{"formula": "orthorhombic Zr3Ti4N7", "sg": "Immm", "case": "(100)-plane biaxial strain: -3%", "xc": "PET-OMat-S (machine-learned potential)", "volume [Å³/atom]": 10.4}
{"formula": "hexagonal Zn5C2Te", "sg": "P-62m", "xc": "MACE-MPA-0+D3(BJ) (machine-learned potential)", "remark": "without LO-TO splitting", "highest zone-center phonon [cm-1]": 617}
{"formula": "rhombohedral KBiO2", "sg": "R-3m", "xc": "HSE06@PBE", "computed smallest direct gap [eV]": 2.886}
{"formula": "tetragonal MnFe2Pd2Ni7", "sg": "P4mm", "case": "(001)-plane biaxial strain: +1%", "xc": "PBEsol", "volume [Å³/atom]": 11.6}
{"formula": "Ru3Ir", "sg": "Pmm2", "case": "+4.5% biaxial strain in the (001) plane", "xc": "PBEsol", "remark": "doubtful", "mean Fermi velocity [10⁵ m/s]": 4.876}
{"formula": "monoclinic GeSi3C6", "sg": "Cm", "xc": "WC", "density of states within about 0.2 eV of the Fermi level [states/eV per atom]": 0.163}
{"formula": "half-Heusler TiNiSn", "xc": "PBEsol", "remark": "without LO-TO splitting", "highest zone-center phonon [cm-1]": 254, "experimental value": "highest zone-centre phonon 255 cm⁻¹ (Raman spectroscopy)"}
{"formula": "trigonal MgCdZnO3", "sg": "P3m1", "case": "(0001)-plane biaxial strain: -2%", "xc": "LDA (VWN)", "electron effective mass [m_e]": 0.21}
{"formula": "willemite-II Si3N4", "sg": "I-43d", "case": "at a pressure of 20 GPa", "xc": "PET-MAD-S 1.6 (machine-learned potential)", "volume [Å³/atom]": 8.9, "experimental value": "Si3N4 (P63/m) at ambient pressure: volume 10.39 Å³/atom (200 K, diffraction)"}
{"formula": "monoclinic SnGe3O4", "sg": "Pm", "xc": "rev-vdW-DF2", "volume [Å³/atom]": 16.7}
{"formula": "orthorhombic SrZrSi2", "sg": "Amm2", "case": "(001)-plane biaxial strain: +1%", "xc": "PBEsol", "lattice constant a [Å]": 3.808, "lattice constant b [Å]": 4.086, "lattice constant c [Å]": 11.31, "density [g/cm³]": 4.433, "mean distance to the nearest neighbour [Å]": 2.673, "shortest distance from Zr to its first shell of neighbours [Å]": 2.827}
{"formula": "Ta2GaC MAX phase", "sg": "P63/mmc", "case": "+1% uniaxial strain along [0001]", "xc": "PBE", "volume [Å³/atom]": 14.4}
{"formula": "monoclinic Mg3Zn5O8", "sg": "Pm", "xc": "PBEsol", "formation energy [eV/atom]": -1.95}
{"formula": "hexagonal MgS2", "sg": "P6_3/mmc", "xc": "PBE", "computed smallest direct gap [eV]": 1.034}
{"formula": "trigonal PdAu6AgIn2", "sg": "P3m1", "xc": "AM05", "computed band gap [eV]": 0.00}
{"formula": "hexagonal Mo2S3Se", "sg": "P-6m2", "xc": "GFN1-xTB (tight binding)", "remark": "doubtful: it relaxed to a cell whose proportions differ from the given one's by over 8%", "volume [Å³/atom]": 18.5}
{"formula": "orthorhombic Ba2SnTiO6", "sg": "Pmm2", "case": "at the lattice parameters of Sr2SnTiO6", "xc": "PBEsol", "mean distance to the nearest neighbour [Å]": 2.106, "mean distance from the Ba site to its 12 nearest neighbours [Å]": 2.817}
{"formula": "AlBNAs", "sg": "Pmm2", "xc": "PBE", "volume [Å³/atom]": 12.5}
{"formula": "cubic Sn3In", "sg": "Pm-3m", "xc": "LDA", "computed band gap [eV]": 0.00}
{"formula": "tetragonal GdLaAg4Sn4", "sg": "P4mm", "case": "(110)-plane biaxial strain: +1%", "xc": "PBEsol", "lattice constant a [Å]": 4.465, "lattice constant c [Å]": 11.88, "density [g/cm³]": 8.431, "mean distance to the nearest neighbour [Å]": 2.829, "shortest distance from Ag to its first shell of neighbours [Å]": 2.611, "longest distance from Ag to its first shell of neighbours [Å]": 2.818}
{"formula": "trigonal VFeC", "sg": "P3m1", "case": "-0.8% axial strain in the [0001] direction", "xc": "MACE-MPA-0 (machine-learned potential)", "energy relative to the unstrained cell [meV/atom]": 0.325, "uniaxial stress, positive in tension [GPa]": -1.272}
{"formula": "tetragonal Al2GaBAs4", "sg": "P-42m", "case": "(001)-plane biaxial strain: -1.2%", "xc": "PBEsol", "strain normal to the (001) plane [%]": 1.018}
{"formula": "rock-salt ScS", "sg": "Fm-3m", "case": "-0.75% biaxial strain in the (110) plane", "xc": "PBEsol", "lowest optical phonon at the zone centre (negative if imaginary) [cm⁻¹]": 325.4}
{"formula": "trigonal ScGe2SbTe5", "sg": "P3m1", "case": "+1% axial strain in the [11-20] direction", "xc": "LDA (VWN)", "computed smallest direct gap [eV]": 0.414}
{"formula": "trigonal Mo2V2S7Te", "sg": "P3m1", "xc": "PBE+D3(BJ)", "formation energy [eV/atom]": -0.89}
{"formula": "trigonal TiSi2C3", "sg": "P3m1", "xc": "PBEsol", "shear modulus (Hill average) [GPa]": 85.23, "Young's modulus (Hill average) [GPa]": 223.7, "elastic constant C11 [GPa]": 384.9, "elastic constant C12 [GPa]": 114.4, "elastic constant C13 [GPa]": 97.62}
{"formula": "GaAlO3", "sg": "Pmn21", "case": "+0.5% biaxial strain in the (001) plane", "xc": "PBE", "remark": "doubtful", "hole mass (harmonic mean over directions) [m_e]": 2.829}
{"formula": "tetragonal HfWSe5", "sg": "I4mm", "xc": "LAK", "density of states within about 0.2 eV of the Fermi level [states/eV per atom]": 0.560}
{"formula": "TiTaVSi6", "sg": "P2", "xc": "PET-MAD-S 1.6 (machine-learned potential)", "remark": "without LO-TO splitting", "highest zone-center phonon [cm-1]": 411}
{"formula": "TiMo4Cr3N8", "sg": "P3m1", "case": "-4.5% biaxial strain in the (0001) plane", "xc": "r²SCAN", "computed band gap [eV]": 0.00}
{"formula": "trigonal Ga2AlP2N", "sg": "P3m1", "xc": "PET-OMat-S (machine-learned potential)", "remark": "without LO-TO splitting", "highest zone-center phonon [cm-1]": 662}
{"formula": "monoclinic In3AlGaAs5", "sg": "Cm", "case": "-1% axial strain in the [010] direction", "xc": "HSE06@PBE", "computed smallest direct gap [eV]": 0.823}